DFT results

(110) BaHgGeTe4 surface in No. 40 by r²SCAN -> IP 5.35 eV
TeO2 in No. 19 by r2SCAN+D4 -> mean atomic volume 15.4 Å³/atom [experiment: volume 15.23 Å³/atom (diffraction)]
Cr3O4 (chromium oxide) in No. 141 by r2SCAN+U -> mean atomic volume 10.4 Å³/atom
Sn3Ge4Si in No. 31 by r2SCAN+rVV10 -> mean atomic volume 26.3 Å³/atom
(100) MgBeSi2As4 surface in No. 82 by r²SCAN -> IP 4.90 eV
ThGe4S6 in P-1 by HSE06, on the structure from r2SCAN+rVV10 -> high-frequency dielectric constant (HSE06) 7.78
Be2SiO4 in No. 122 by r²SCAN -> heat of formation -2.94 eV per atom [experiment: Be2SiO4 (R-3): formation enthalpy -2117 kJ/mol (298 K)]
In3SeS3 in R3m by GGA-PBEsol -> mean atomic volume 22.8 Å³/atom
Ni4BeSi (nickel beryllium silicide) in No. 123 by r²SCAN -> calculated electronic band gap 0.00 eV
GeSe in No. 12 by r²SCAN -> calculated E_P at the smallest direct gap 0.01 eV
MoB2S4 in R3m, temperature: 400, grain: 100 by r2SCAN+rVV10 -> κ_L along the highest-κ direction at 400 K (r2SCAN, BTE) 92.90 W/m·K, r2SCAN-BTE orientationally averaged lattice thermal conductivity at 400 K in the isotopically pure limit 69.31 W/m·K, 4-phonon to total scattering rate ratio for heat-carrying modes (phonon BTE, r2SCAN, 400 K) 3.0 %, phonon mean-free-path at a normalised accumulated thermal conductivity of 0.5 at 400 K (Peierls–Boltzmann equation, r²SCAN) 112.8 nm, a-axis lattice thermal conductivity at 400 K (r2SCAN, phonon BTE) 92.90 W/m·K, κ_L along b at 400 K (r2SCAN, phonon BTE) 92.90 W/m·K
FePt2SbO8 in P2, (001) surface by r2SCAN+U (remark: may be polar) -> specific surface energy 1.78 J m⁻²
Mg3Al3N5 in R3m by r²SCAN -> mass per unit volume 3.02 g/cc, formation energy ΔE_cp relative to the most competing phases 70 meV per atom, cohesive energy E_c 4.86 eV per atom [experiment: Mg3Al3N5 (hexagonal): density 3.05 g/cm³]
chalcopyrite MgSiAs2 by r2SCAN+rVV10 -> mean atomic volume 23.2 Å³/atom
RaGeAs2 in No. 122 by HSE06+D3 -> calculated minimum direct band gap 0.93 eV, calculated fundamental gap including spin–orbit effects 0.55 eV, mass per unit volume 6.68 g/cc, formation energy ΔE_cp relative to the most competing phases 42 meV per atom
MgZn4O5 (magnesium zinc oxide) in No. 82 by r²SCAN -> total magnetic moment per atom 0.00 Bohr magnetons per atom